Simulation summary

Task: estimate the Boltzmann equation in r²SCAN result for La3ScO6 [R-3].
Answer: wave-like tunneling fraction of the lattice thermal conductivity at room temperature from the Boltzmann transport equation with r2SCAN 7.85 %, highest-to-lowest directional ratio of lattice thermal conductivity κl at room temperature obtained by solving the BTE with r2SCAN force constants 1.14, lattice thermal conductivity along the least conductive direction at room temperature (BTE, r2SCAN) 4.91 W/mK, ⟨Γ/ω⟩ (phonon BTE, r2SCAN, 300 K) 2.72 % and r2SCAN direction-averaged lattice thermal conductivity κL at room temperature 5.35 W/mK

Task: estimate the Boltzmann equation in r²SCAN result for ZnSrO2 [No. 62].
Answer: wave-like tunneling fraction of the lattice thermal conductivity at room temperature from the Boltzmann transport equation with r2SCAN 6.28 %, highest-to-lowest directional ratio of lattice thermal conductivity κl at room temperature obtained by solving the BTE with r2SCAN force constants 1.67, lattice thermal conductivity along the least conductive direction at room temperature (BTE, r2SCAN) 3.90 W/mK, ⟨Γ/ω⟩ (phonon BTE, r2SCAN, 300 K) 2.70 % and r2SCAN direction-averaged lattice thermal conductivity κL at room temperature 5.2 W/mK

Q: What does Boltzmann equation in r²SCAN+rVV10 give for ZnSbO2Cl [No. 11]?
A: The wave-like tunneling fraction of the lattice thermal conductivity at room temperature from the Boltzmann transport equation with r2SCAN is 11.76 %, the highest-to-lowest directional ratio of lattice thermal conductivity κl at room temperature obtained by solving the BTE with r2SCAN force constants is 4.06, the lattice thermal conductivity along the least conductive direction at room temperature (BTE, r2SCAN) is 1.11 W/mK, the ⟨Γ/ω⟩ (phonon BTE, r2SCAN, 300 K) is 5.94 % and the mean κ_lat at room temperature obtained by solving the phonon Boltzmann equation with r2SCAN force constants is 3.31 W/mK.

In experiments on RhLaO3 (Pnma), the thermal conductivity is 1.5 W/(m K) (GdFeO3 type, polycrystal, 300 K).
Q: What does Boltzmann equation in r²SCAN give for RhLaO3 [No. 62]?
A: The wave-like tunneling fraction of the lattice thermal conductivity at room temperature from the Boltzmann transport equation with r2SCAN is 6.01 %, the highest-to-lowest directional ratio of lattice thermal conductivity κl at room temperature obtained by solving the BTE with r2SCAN force constants is 1.08, the lattice thermal conductivity along the least conductive direction at room temperature (BTE, r2SCAN) is 5.89 W/mK, the ⟨Γ/ω⟩ (phonon BTE, r2SCAN, 300 K) is 2.15 % and the r2SCAN direction-averaged lattice thermal conductivity κL at room temperature is 6.14 W/mK.

Measurements on CdP2 (P43212) find a thermal conductivity of 15 W/(m K) (single crystal, 300 K).
Q: What does Boltzmann equation in r²SCAN give for orthorhombic CdP2?
A: The wave-like tunneling fraction of the lattice thermal conductivity at room temperature from the Boltzmann transport equation with r2SCAN is 0.56 %, the highest-to-lowest directional ratio of lattice thermal conductivity κl at room temperature obtained by solving the BTE with r2SCAN force constants is 1.15, the lattice thermal conductivity along the least conductive direction at room temperature (BTE, r2SCAN) is 8.75 W/mK, the ⟨Γ/ω⟩ (phonon BTE, r2SCAN, 300 K) is 1.06 % and the r2SCAN direction-averaged lattice thermal conductivity κL at room temperature is 9.2 W/mK.

Q: What does Boltzmann equation in r²SCAN+rVV10 give for Ga2SbSe4 [No. 126]?
A: The wave-like tunneling fraction of the lattice thermal conductivity at room temperature from the Boltzmann transport equation with r2SCAN is 6.41 %, the highest-to-lowest directional ratio of lattice thermal conductivity κl at room temperature obtained by solving the BTE with r2SCAN force constants is 2.05, the lattice thermal conductivity along the least conductive direction at room temperature (BTE, r2SCAN) is 1.88 W/mK, the ⟨Γ/ω⟩ (phonon BTE, r2SCAN, 300 K) is 1.47 %, the mean κ_lat at room temperature obtained by solving the phonon Boltzmann equation with r2SCAN force constants is 2.54 W/mK and the r²SCAN+rVV10 κl,avg at room temperature and grain size d = 20 nm is 1.03 W/mK.

Task: estimate the Boltzmann equation in r²SCAN result for B1 SrTe.
Answer: wave-like tunneling fraction of the lattice thermal conductivity at room temperature from the Boltzmann transport equation with r2SCAN 0.50 %, highest-to-lowest directional ratio of lattice thermal conductivity κl at room temperature obtained by solving the BTE with r2SCAN force constants 1.00, lattice thermal conductivity along the least conductive direction at room temperature (BTE, r2SCAN) 9.94 W/mK, ⟨Γ/ω⟩ (phonon BTE, r2SCAN, 300 K) 0.90 %, mean κ_lat at room temperature obtained by solving the phonon Boltzmann equation with r2SCAN force constants 9.94 W/mK and direction-averaged κL (r2SCAN, 300 K, 50 nm grains) 5.4 W/mK

Task: estimate the Boltzmann equation in r²SCAN result for WZnN2 [No. 194].
Answer: wave-like tunneling fraction of the lattice thermal conductivity at room temperature from the Boltzmann transport equation with r2SCAN 1.01 %, highest-to-lowest directional ratio of lattice thermal conductivity κl at room temperature obtained by solving the BTE with r2SCAN force constants 3.28, lattice thermal conductivity along the least conductive direction at room temperature (BTE, r2SCAN) 6.90 W/mK, ⟨Γ/ω⟩ (phonon BTE, r2SCAN, 300 K) 1.24 %, mean κ_lat at room temperature obtained by solving the phonon Boltzmann equation with r2SCAN force constants 17.38 W/mK and direction-averaged κL (r2SCAN, 300 K, 20 nm grains) 8.4 W/mK

Q: What does Boltzmann equation in r²SCAN give for ordered Ba0.2Sr0.8O [No. 12]?
A: The wave-like tunneling fraction of the lattice thermal conductivity at room temperature from the Boltzmann transport equation with r2SCAN is 8.62 %, the highest-to-lowest directional ratio of lattice thermal conductivity κl at room temperature obtained by solving the BTE with r2SCAN force constants is 1.55, the κ_lat along the lowest-conductivity axis (T = 300 K, r²SCAN) is 3.23 W/mK, the ⟨Γ/ω⟩ (phonon BTE, r2SCAN, 300 K) is 3.78 % and the mean κ_lat at room temperature obtained by solving the phonon Boltzmann equation with r2SCAN force constants is 4.16 W/mK.

Task: estimate the Boltzmann equation in r²SCAN result for YGd3O6 [No. 148].
Answer: wave-like tunneling fraction of the lattice thermal conductivity at room temperature from the Boltzmann transport equation with r2SCAN 4.00 % and mean relative phonon linewidth at room temperature (r2SCAN) 1.7 %

Task: estimate the Boltzmann equation in r²SCAN result for AlNdTeO6 [No. 163].
Answer: wave-like tunneling fraction of the lattice thermal conductivity at room temperature from the Boltzmann transport equation with r2SCAN 4.31 %, highest-to-lowest directional ratio of lattice thermal conductivity κl at room temperature obtained by solving the BTE with r2SCAN force constants 1.17, lattice thermal conductivity along the least conductive direction at room temperature (BTE, r2SCAN) 7.06 W/mK, mean relative phonon linewidth at room temperature (r2SCAN) 1.1 % and r2SCAN direction-averaged lattice thermal conductivity κL at room temperature 7.87 W/mK

Experimentally, Sb2S3 (Pnma) has a thermal conductivity of 1.3 W/(m K) (300 K).
Task: estimate the Boltzmann equation in r²SCAN+rVV10 result for Sb2S3 [P21/c] (remark: relaxed again to a volume 9% larger than its try's).
Answer: wave-like tunneling fraction of the lattice thermal conductivity at room temperature from the Boltzmann transport equation with r2SCAN 6.44 %, highest-to-lowest directional ratio of lattice thermal conductivity κl at room temperature obtained by solving the BTE with r2SCAN force constants 4.14, smallest principal value of the lattice thermal conductivity tensor at room temperature from r²SCAN with van der Waals interactions 0.75 W/mK, mode-averaged phonon linewidth normalized by frequency at room temperature in r2SCAN with van der Waals corrections 1.8 % and mean κ_lat at room temperature obtained by solving the phonon Boltzmann equation with r2SCAN force constants 1.92 W/mK

Q: What does Boltzmann equation in r²SCAN give for AlInAg2Se4 [No. 82]?
A: The wave-like tunneling fraction of the lattice thermal conductivity at room temperature from the Boltzmann transport equation with r2SCAN is 16.19 %, the highest-to-lowest directional ratio of lattice thermal conductivity κl at room temperature obtained by solving the BTE with r2SCAN force constants is 1.16, the lattice thermal conductivity along the least conductive direction at room temperature (BTE, r2SCAN) is 0.60 W/mK, the ⟨Γ/ω⟩ (phonon BTE, r2SCAN, 300 K) is 5.26 % and the mean κ_lat at room temperature obtained by solving the phonon Boltzmann equation with r2SCAN force constants is 0.66 W/mK.

Q: What does Boltzmann equation in r²SCAN give for alpha-Zn3(PO4)2 [C2/c]?
A: The wave-like tunneling fraction of the lattice thermal conductivity at room temperature from the Boltzmann transport equation with r2SCAN is 13.42 %, the highest-to-lowest directional ratio of lattice thermal conductivity κl at room temperature obtained by solving the BTE with r2SCAN force constants is 1.58, the lattice thermal conductivity along the least conductive direction at room temperature (BTE, r2SCAN) is 1.66 W/mK, the ⟨Γ/ω⟩ (phonon BTE, r2SCAN, 300 K) is 2.94 %, the mean κ_lat at room temperature obtained by solving the phonon Boltzmann equation with r2SCAN force constants is 2.27 W/mK and the direction-averaged κL (r2SCAN, 300 K, 20 nm grains) is 1.29 W/mK.

Task: estimate the Boltzmann equation in r²SCAN+D4 result for LuSbS3 [No. 11].
Answer: wave-like tunneling fraction of the lattice thermal conductivity at room temperature from the Boltzmann transport equation with r2SCAN 3.17 %, mean κ_lat at room temperature obtained by solving the phonon Boltzmann equation with r2SCAN force constants 4.65 W/mK, mode-averaged phonon linewidth normalized by frequency at room temperature in r2SCAN with van der Waals corrections 1.9 %, lattice thermal conductivity along the least conductive direction at room temperature (BTE, r2SCAN) 0.93 W/mK and maximum-to-minimum directional phonon thermal conductivity ratio at room temperature from vdW-corrected r²SCAN 8.3

Task: estimate the Boltzmann equation in r²SCAN result for ErCsO2 [No. 194].
Answer: wave-like tunneling fraction of the lattice thermal conductivity at room temperature from the Boltzmann transport equation with r2SCAN 2.00 %, highest-to-lowest directional ratio of lattice thermal conductivity κl at room temperature obtained by solving the BTE with r2SCAN force constants 1.77, lattice thermal conductivity along the least conductive direction at room temperature (BTE, r2SCAN) 5.19 W/mK, ⟨Γ/ω⟩ (phonon BTE, r2SCAN, 300 K) 2.40 % and r2SCAN direction-averaged lattice thermal conductivity κL at room temperature 7.86 W/mK